crystal; space group; system; method; result; observed
face-centered cubic platinum; -; -; r²SCAN+SOC; mean atomic volume 15.3 Å³ per atom; volume = 15.09 Å³/atom (diffraction)
AuCu6Sn5 intermetallic; Pm, no. 6; neutral Cu vacancy (next to 2 Cu and 6 Sn), 24-atom cell; PBEsol; density of electronic states g(E) within roughly 0.4 eV on either side of the Fermi level 0.376 states/eV per atom; -